DFT results

Within HSE06+D3(BJ), TiSn3S8 (P3m1) (-2% uniaxial strain along [1-100]) is found to have a computed band gap of 1.3 eV. Within HSE03, C1 Fe2 La1 Si2 Y1 (Cm) is found to have a computed band gap of 0.0 eV. CoAg (R-3m) (at 6 GPa) was studied in PBEsol+DMFT, where its computed band gap equals 0.0 eV. Within DFT (PBEsol), Cd5 Cu1 O6 (P31m) is found to have a computed band gap of 0.0 eV. C₆H₁₀N₄O (P-1) (at 0.5 GPa) was studied in HSE06+D3, where its computed band gap equals 5.1 eV. Ga4BPAs4 (Imm2) (+2% biaxial strain in the (100) plane) was studied in hybrid DFT (HSE06), where its computed band gap equals 1.0 eV. Within evGW@r2SCAN, As1 Cd1 Ga1 Se1 (R3m) is found to have a computed band gap of 1.3 eV. Within DFT (r2SCAN), Br4 N2 O4 U1 (P-1) is found to have a computed band gap of 1.6 eV. O4 Se1 Te1 (Pmm2) was studied in B1WC, where its computed band gap equals 2.6 eV. In2 Pu1 (Cmmm) (+0.75% biaxial strain in the (100) plane) was studied in hybrid DFT (HSE06) (remark: not the ground state), where its computed band gap equals 0.0 eV. Within hybrid DFT (HSE06), AuCu4Ni2 (P-1) is found to have a computed band gap of 0.0 eV. Within LAK, Ca1 Mn1 Sb2 (P4/nmm) is found to have a computed band gap of 0.0 eV. Within hybrid DFT (HSE06), Cu2 Mo1 Rh2 W1 (Imm2) is found to have a computed band gap of 0.0 eV. Cu1 In1 Te2 (Pmn2₁) (-1.5% biaxial strain in the (001) plane) was studied in HISS, where its computed band gap equals 0.7 eV. In experiments on unstrained Cu1 In1 Te2 (chalcopyrite, I-42d), the band gap is 0.95 eV (298 K). Zr4CuZnGa2 (R-3m) was studied in DFT (r2SCAN), where its computed band gap equals 0.0 eV. Within r2SCAN0+SOC, Cs1 P1 Zn1 (P-6m2) is found to have a computed band gap of 2.3 eV. Pd1 Pt2 Ta3 (P4/mmm) was studied in hybrid DFT (HSE06), where its computed band gap equals 0.0 eV. C₁₄H₁₂N₂O₄ (P-1) (-0.8% biaxial strain in the (001) plane) was studied in DD-RSH-CAM, where its computed band gap equals 5.8 eV. Mo2VReS8 (Imm2) (-2.4% biaxial strain in the (010) plane) was studied in rev-vdW-DF2, where its computed band gap equals 0.8 eV. Within HSE06+D3(BJ), C₂H₁₂F₆N₂Si (C2/c) (at 3 GPa) (remark: doubtful: this method may have relaxed the cell to another structure than the given one) is found to have a computed band gap of 9.4 eV. Ge3 Ta3 W1 (R3m) was studied in DFT (r2SCAN), where its computed band gap equals 0.0 eV. Hf1 O6 Sn1 Sr2 (P4/mmm) was studied in hybrid DFT (HSE06), where its computed band gap equals 4.4 eV. Within DFT (PBEsol), α-TeO2 (P41212) (+2% uniaxial strain along [001]) is found to have a computed band gap of 2.8 eV. Measurements on unstrained TeO2 (P41212) find a band gap of 3.58 eV (powder, 295 K, diffuse reflectance). Ti2NiSi2 (P4/mbm) (on the lattice of Ti2IrSi2) was studied in HSE12+SOC, where its computed band gap equals 0.0 eV. Within r2SCAN+D3(BJ), C₇H₆ClNO₄S (P-1) (-1% uniaxial strain along [001]) is found to have a computed band gap of 2.9 eV. Within HISS, N2 Ta2 Ti3 Zr3 (Fmmm) is found to have a computed band gap of 0.0 eV. Within PBEsol+DMFT, Ag1 Br6 Cu1 Ir1 (R3) is found to have a computed band gap of 0.0 eV. Within hybrid DFT (HSE06), B3 Cs1 S5 (P1) (+3% uniaxial strain along [100]) is found to have a computed band gap of 3.5 eV. Within hybrid DFT (HSE06), Pb2Zn3Te5 (R3m) (at 3 GPa) is found to have a computed band gap of 0.8 eV. S1 Sb4 Se3 Te2 (R3m) was studied in r2SCAN0, where its computed band gap equals 1.3 eV. As1 O8 Sc2 V1 (Amm2) (+1.5% biaxial strain in the (001) plane) was studied in evGW0@r2SCAN, where its computed band gap equals 6.3 eV. YMn2Ga2 (P4/nmm) was studied in DFT (PBEsol), where its computed band gap equals 0.0 eV.